L12 Fe3Ga [Pm-3m, cubic], +0.75% uniaxial strain parallel to [111] / LDA (VWN) / magnetic moment 1.69 μB per atom
CoNiCuAl [P4mm, tetragonal], in the unit cell of RuNiCuAl / rev-vdW-DF2 / average DOS within approximately ±0.2 eV of the Fermi level 1.088 states/eV per atom / Fermi-surface average of vF 2.212 10⁵ m/s / spin polarization near the Fermi level -64.67 % / maximum local spin moment 1.654 μB
β-CuCNS [R3m], +0.8% uniaxial strain along [11-20] / DSH / computed smallest valence-to-conduction band gap at the same k-point 4.823 eV [lab value: CuCNS (rhombohedral beta-CuCNS, R3m): smallest direct gap 3.84 eV (film, UV-vis absorption)]
Sb3Se3O [P63/m, hexagonal] / OFR2 (remark: doubtful: it includes the strain energy of another functional's geometry) / ΔEf -0.40 eV/atom
SbGaO3 [Pnma] / HSE06+BSE / reflectivity at 589 nm 20.92 % / n at 589 nm 2.686
C3H9Br2IS [C2/c, monoclinic], P = 4 GPa / DFT-HSE06 (remark: doubtful: two programs disagree under PBEsol) / cell length b 9.272 Å [lab value: C3H9Br2IS (C2/c): a = 15.057, b = 9.757, c = 14.982 Å (single crystal, 293 K, single-crystal X-ray diffraction, on the paper's own axes)]
ordered GaTe0.5S0.5 [R3m, rhombohedral] / HSE06+D3 / unit-cell parameter a 3.853 Å / lattice constant c 24.64 Å / crystal density 4.704 g/cm³ / nearest-neighbor distance averaged over all atoms 2.468 Å / shortest Ga nearest-neighbour distance 2.416 Å / longest Ga bond length in the first coordination shell 2.601 Å
minium (red lead), -3.6% uniaxial strain parallel to [110] / optB88-vdW / effective mass of electrons 0.34 m_e
beta-krypton difluoride, P = 1 GPa / HSE06+D3 / relative volume change -7.413 %
Cu2CdSnSeS3 [P1] / DFT-PBEsol / ΔEf -0.41 eV/atom
germanium disulfide [I-42d, tetragonal], -3% uniaxial strain parallel to [001] / DFT-PBEsol / computed energy gap 2.38 eV [lab value: unstrained GeS2 (phase not stated): band gap 3.4 eV]
Ga2AlAs2P [P3m1, trigonal] / DFT-PBEsol (remark: without LO-TO splitting) / maximum zone-center phonon frequency (no LO-TO splitting) 411 cm⁻¹
MgPtGa [P-62m, hexagonal] / MACE-MPA-0 (machine-learned potential) / total energy with respect to the I4mm structure -115.0 meV/atom
Pt2Si [I4/mmm], -2% uniaxial strain along [110] / rMS-RPBEl / mean atomic volume 15.2 Å³ per atom [lab value: unstrained Pt2Si (I4/mmm): volume 15.49 Å³/atom (diffraction)]
Fe7Pt [Cmmm], +2% biaxial strain in the (010) plane, other dimensions held / DFT-PBEsol / computed energy gap 0.00 eV
YCoOsGe2 [I-4m2, tetragonal] / DFT-PBEsol / ΔEf -0.53 eV/atom
MnPtCu2 [P4/mmm, tetragonal], P = 10 GPa / DFT-PBEsol / unit-cell parameter a 3.678 Å / lattice constant c 3.638 Å / crystal density 12.72 g/cm³ / nearest-neighbor distance averaged over all atoms 2.587 Å / shortest Mn nearest-neighbour distance 2.587 Å / longest Mn bond length in the first coordination shell 2.601 Å
cinnabar (mercury sulfide) [P3221, trigonal] / rev-vdW-DF2 / B0 23 GPa [lab value: bulk modulus 19.4 GPa (cinnabar, diamond-anvil powder XRD)]
Ca4Au4Si3Ge [R3, rhombohedral] / DFT-r2SCAN / mean atomic volume 22.7 Å³ per atom
Sb2CrO2S3 [I4/mmm, tetragonal], AFM, alternating (001) planes / DFT-r2SCAN / magnetic moment 0.00 μB per atom
Ca8Bi3SbO2 [Amm2, orthorhombic] / SG4 / directionally averaged hole effective mass (harmonic mean) 0.191 m_e
Fe6InSb [P4/mmm, tetragonal], (001) biaxial strain, ε = +2.4% / DFT-PBEsol / mean atomic volume 13.3 Å³ per atom
Hf6SnBi2 [P-62m, hexagonal], ordering with P-62m symmetry, 42% of pairs unlike / DFT-HSE06 / computed energy gap 0.00 eV
Ba3SnO5 [P-43m], on the lattice of Ba3GeO5 / MACE-MPA-0 (machine-learned potential) / modulus of rigidity (Hill average) 19.82 GPa / Young's modulus (Voigt–Reuss–Hill average) 55.32 GPa / elastic constant C11 103.0 GPa / elastic constant C12 81.08 GPa / elastic constant C44 29.45 GPa / isotropic Poisson ratio (VRH) 0.396